fcc Ag, +1.5% biaxial strain in the (110) plane, other dimensions held | MS-B86bl | theoretical E<sub>gap</sub> 0.00 eV; vs expt.: unstrained Ag (Fm-3m): band gap 0 eV (a metal, no gap)
2H-NbS<sub>2</sub> | r2SCAN+rVV10 | density of states within about 0.2 eV of the Fermi energy 0.884 states/eV per atom
tetragonal YLuAu<sub>4</sub>O<sub>8</sub> in I-4, #82 | optPBE-vdW (remark: doubtful: it includes the strain energy of another functional's geometry) | enthalpy of formation -1.49 eV atom⁻¹
cubic perovskite TlMnCl<sub>3</sub> | DD-RSH-CAM | maximum local spin moment 4.642 Bohr magnetons; vs expt.: TlMnCl3 (phase not stated): ordered moment 4.7 μB (for Mn, 77 K)